* monoclinic Al3 Ga1 N4 in C2/m, monoclinic: PBEsol (remark: without LO-TO splitting) ω_max(Γ) 717 cm⁻¹
* monoclinic Cu2 Ga1 Sr1 in C2/m, monoclinic: vdW-DF2 mean density of states in a window of roughly ±0.2 eV centred on E_F 0.538 states/eV per atom, Fermi-surface average of v_F 6.042 10⁵ m/s
* tetragonal Hf2 Ni3 Ru3 Zr4 in I4/mmm, tetragonal: r2SCAN mean density of states in a window of roughly ±0.4 eV centred on E_F 0.776 states/eV per atom, largest normal-mode wavenumber at the simulation cell's Brillouin-zone center 215.1 cm⁻¹
* beta-BeO, (110) plane strained biaxially by +4.5%, remaining dimensions unchanged: r2SCAN E_strain 45.74 meV per atom, ⟨σ_∥⟩ (tension positive) 20.92 GPa
* tetragonal Na2 Nb1 O4 Tl1 in I-42m, tetragonal, -1% isotropic strain within the (001) plane: PBEsol average volume per atom 16 Å³ per atom
* BaAg2Al3 in P6/mmm: r2SCAN ρ(300 K) 17 μΩ·cm
* orthorhombic Ba4 Hf3 O12 Ti1 in Amm2, orthorhombic: PBEsol effective mass of electrons 2.96 m0
* tetragonal Br4 Rb2 Se1 in I4/mmm, tetragonal: HSE06 ΔE_f -1.2 eV/atom
* cubic Ti1 W1 in Fd-3m, cubic: r2SCAN electron-phonon coupling constant λ 0.830, mean free path of electrons at 300 K 2.500 nm
* trigonal In3 Ni1 Pd2 in P-3m1, trigonal: LDA mean density of states in a window of roughly ±0.2 eV centred on E_F 0.381 states/eV per atom
* cubic Al1 Hf1 O6 Sr2 in Fm-3m, cubic: r2SCAN average volume per atom 12 Å³ per atom
* hexagonal Ir1 La1 Zn1 in P-6m2, hexagonal, uniaxial [1-100] strain of +2.4%, laterally clamped: PBEsol (remark: without LO-TO splitting) ω_max(Γ) 211 cm⁻¹
* monoclinic Ge1 H1 Na1 in P21/m, monoclinic, using the NaSnH cell parameters: r2SCAN (remark: doubtful; without LO-TO splitting) ω_max(Γ) 1641 cm⁻¹
* orthorhombic B2 Fe2 In1 in Cmmm, orthorhombic, using the Fe2AlB2 cell parameters: PBEsol lowest ω_opt(Γ) (< 0 if imaginary) 149.1 cm⁻¹
* trigonal Al1 N4 Nb1 W2 in P3m1, trigonal: r2SCAN+SOC mean density of states in a window of roughly ±0.2 eV centred on E_F 0.378 states/eV per atom
* Ba3P2O2Se6 in P-3m1: MACE-MPA-0+D3(BJ) (machine-learned potential) lowest ω_opt(Γ) (< 0 if imaginary) -39.92 cm⁻¹
* tetragonal Cd4 Se1 Te3 in P-4m2, tetragonal: HISS calculated minimum direct band gap 1.742 eV
* AuCd2AlSe4 in I-42m: N12 calculated bandgap energy 0.3 eV
* Pb5S4Te in R-3m, +1% biaxial strain in the (11-20) plane: HSE06 lowest ω_opt(Γ) (< 0 if imaginary) -39.18 cm⁻¹
* monoclinic Be1 Cd1 Mg4 Te6 in Cm, monoclinic: PBEsol incompressibility 40 GPa
* monoclinic Sb3 Sc1 Se3 Te3 in Pm, monoclinic: rVV10 lowest ω_opt(Γ) (< 0 if imaginary) 42.89 cm⁻¹
* rock-salt SrO in Fm-3m, +1.6% biaxial strain in the (001) plane, other dimensions held: LDA E_strain 5.931 meV per atom, ⟨σ_∥⟩ (tension positive) 3.762 GPa
* monoclinic Cl4 In2 K1 Tl1 in P2/m, monoclinic: vdW-DF2 (remark: doubtful) effective mass of electrons 0.45 m0
* α-PbO2 in Pbcn, -0.5% uniaxial strain along [100]: r2SCAN (remark: without LO-TO splitting) ω_max(Γ) 624 cm⁻¹; vs experiment: unstrained PbO2 (P42/mnm): highest zone-centre phonon = 653 cm⁻¹ (Raman)
* trigonal S1 Se1 Sn6 Te4 in P3m1, trigonal, using the Ge6SSeTe4 cell parameters: HLE17 calculated bandgap energy 0.0 eV
* tetragonal Cl4 Fr2 I2 Mn1 in I4/mmm, tetragonal: PBEsol average volume per atom 32 Å³ per atom
* antifluorite Ca2Ge, (001) plane strained biaxially by +1.5%, remaining dimensions unchanged: r2SCAN avg. NN distance r_NN 3.140 Å, d_min(Ge–first shell) 3.140 Å, distance from Ge to its farthest first-shell neighbor 3.140 Å
* monoclinic Al2 Ge2 O7 in C2/m, monoclinic: PBEsol average volume per atom 11 Å³ per atom; vs experiment: Al2 Ge2 O7 (C2/c): volume = 11.39 Å³/atom (diffraction)
* rhombohedral Cd1 Hf1 N2 in R-3m, rhombohedral, -0.8% isotropic strain within the (0001) plane: HSE12 average volume per atom 12 Å³ per atom
* Pt3Sn in P63/mmc, on the lattice of Ni3Sn: WC calculated bandgap energy 0.0 eV
* trigonal Ba1 O8 S2 Sr1 in P-3m1, trigonal: MACE-MPA-0 (machine-learned potential) G_H 20.16 GPa, VRH Young's modulus 53.17 GPa, single-crystal elastic constant C11 80.88 GPa, single-crystal elastic constant C12 38.42 GPa, single-crystal elastic constant C13 31.35 GPa, single-crystal elastic constant C33 76.05 GPa
* tetragonal Cu2 Ge1 P1 Sr1 in I4mm, tetragonal: r2SCAN phonon-limited basal-plane resistivity at 300 K 15.03 μΩ·cm, phonon-limited electrical resistivity ρ_c at 300 K 19.72 μΩ·cm, electron-phonon coupling constant λ 0.271, mean free path of electrons at 300 K 12.20 nm